First-principles data

- TiNbN2 (space group No. 187), on the lattice of TiMoN2: r2SCAN density of states within about 0.2 eV of the Fermi level 0.569 states/eV per atom, mean Fermi velocity 2.536 10⁵ m/s, Drude plasma energy (mean over directions) 3.475 eV, Drude plasma energy (in the basal plane) 3.811 eV, Drude plasma energy (along c) 2.679 eV, resistivity times mean free path, ρλ (mean over directions) 12.31 10⁻¹⁶ Ω m² [expt.: Ti0.5Nb0.5N (alloy, Fm-3m): plasma energy 8.57 eV (film, ellipsometry), plasma energy 8.67 eV (film, ellipsometry)]
- rutile OsO2: r2SCAN (remark: doubtful: it includes the strain energy of another functional's geometry) energy of formation -1.08 eV per atom [expt.: formation enthalpy -70.4 kcal/mol (298 K)]
- GeSi7 (space group No. 115): PBEsol volume 20.4 Å³ per atom
- AlH3 (space group No. 167), +1.5% biaxial strain in the (0001) plane: PBEsol bulk modulus 32 GPa [expt.: AlH3 (R-3c): bulk modulus 40 GPa (synchrotron powder XRD under pressure)]
- MgO (space group Fm-3m), at 6 GPa: rigid-ion Morse (force field) volume 9.2 Å³ per atom [expt.: MgO (Fm-3m) at ambient pressure: volume 9.34 Å³/atom (diffraction)]
- ZnO (space group F-43m), +2.4% uniaxial strain along [110]: rigid-ion Morse (force field) energy relative to the unstrained cell 1.925 meV/atom, uniaxial stress, positive in tension 2.128 GPa
- NaNCO (space group R3m), +2% biaxial strain in the (0001) plane, other dimensions held: PBE mean electron mass 0.66 electron masses
- Zr2HfN3 (space group No. 164): MACE-MPA-0 (machine-learned potential) elastic constant C44 152.1 GPa, Poisson's ratio (Hill average) 0.286, longitudinal speed of sound in a polycrystal 6.824 km/s, transverse speed of sound in a polycrystal 3.738 km/s, elastic Debye temperature 541.2 K
- MgZn2S2Se (space group I-4m2): GLLB-SC mean electron mass 0.21 electron masses
- dhcp Ag, started as P63/mmc: r2SCAN density of states within about 0.2 eV of the Fermi level 0.265 states/eV per atom, Drude plasma energy (mean over directions) 9.145 eV, Drude plasma energy (in the basal plane) 9.105 eV, Drude plasma energy (along c) 9.226 eV, resistivity times mean free path, ρλ (mean over directions) 8.623 10⁻¹⁶ Ω m², resistivity times mean free path, ρλ (in the basal plane) 8.551 10⁻¹⁶ Ω m² [expt.: Ag (Fm-3m): plasma energy 9.2 eV (optical constants), plasma energy 9.2 eV (Drude fit with constant interband permittivity), plasma energy 9 eV]
- MgPbSnSe3 (space group No. 156): BLYP (remark: doubtful) mean electron mass 0.28 electron masses
- zinc-blende ZnS, -3% biaxial strain in the (001) plane: PBEsol transverse speed of sound in a polycrystal 2.784 km/s, elastic Debye temperature 350.4 K [expt.: unstrained ZnS (F-43m): transverse speed of sound 2.776 km/s (295 K, Voigt-Reuss-Hill average of measured elastic constants); unstrained ZnS (cubic, F-43m): Debye temperature 315 K (300 K)]
- LiCo2Ge (space group No. 225): SCAN density of states within about 0.2 eV of the Fermi level 0.368 states/eV per atom, mean Fermi velocity 5.649 10⁵ m/s
- rock-salt RbF (space group Fm-3m): PBE bulk modulus 25 GPa [expt.: bulk modulus 27.7 GPa (295 K, average of room-temperature measurements in Landolt-Börnstein)]
- FeAs2 (space group No. 58), -1.5% uniaxial strain along [100]: r2SCAN energy relative to the unstrained cell 3.108 meV/atom, uniaxial stress, positive in tension -4.419 GPa
- antifluorite Li2S: PBEsol volume 15.1 Å³ per atom [expt.: volume 15.62 Å³/atom (diffraction)]
- GaAlN2 (space group P3m1), -1.2% biaxial strain in the (0001) plane: optB88-vdW hole mass (harmonic mean over directions) 0.579 m_e, energy relative to the unstrained cell 3.854 meV/atom, mean in-plane stress, positive in tension -5.328 GPa
- CdCl2 (space group No. 166): HSE06@PBE calculated smallest direct gap 4.914 eV [expt.: band gap 6.4 eV (single crystal, near-normal-incidence reflectance)]
- graphite (C) (space group No. 194), +4.5% shear strain between [1-100] and [11-20]: LDA energy relative to the unstrained cell 22.83 meV/atom, shear stress 19.42 GPa
- face-centered cubic Pd, at 8 GPa: r2SCAN density of states within about 0.2 eV of the Fermi level 1.974 states/eV per atom, mean Fermi velocity 3.022 10⁵ m/s, Drude plasma energy (mean over directions) 7.585 eV, resistivity times mean free path, ρλ (mean over directions) 4.312 10⁻¹⁶ Ω m² [expt.: Pd (Fm-3m) at ambient pressure: plasma energy 5.67 eV (from infrared Drude fit, optical)]
- cubic BN: PET-OMAD-S (machine-learned potential) volume 5.9 Å³ per atom [expt.: volume 5.91 Å³/atom (diffraction)]
- rutile GeO2 (space group P42/mnm), -1.5% biaxial strain in the (001) plane: PBEsol shear modulus (Hill average) 137.5 GPa, Young's modulus (Hill average) 350.4 GPa, elastic constant C11 329.3 GPa, elastic constant C12 215.7 GPa, elastic constant C13 184.9 GPa [expt.: unstrained GeO2 (P42/mnm): C13 187.4 GPa (single crystal, ultrasonics); unstrained GeO2 (rutile structure, P42/mnm): shear modulus 150.8 GPa (298 K, isotropic average), C11 337.2 GPa (298 K), C12 188.2 GPa (298 K); unstrained GeO2 (tetragonal, P42/mnm): Young's modulus 378 GPa]
- Ru3Ir (space group No. 187): r2SCAN volume 13.7 Å³ per atom
- CsCl-type ScAg, at 10 GPa: PBEsol lattice constant a 3.284 Å, density 7.168 g/cm³, mean distance to the nearest neighbour 2.844 Å, shortest distance from Ag to its first shell of neighbours 2.844 Å, longest distance from Ag to its first shell of neighbours 2.844 Å, change in volume -8.479 % [expt.: ScAg (Pm-3m) at ambient pressure: a = 3.412 Å (experimental lattice constant quoted from earlier work)]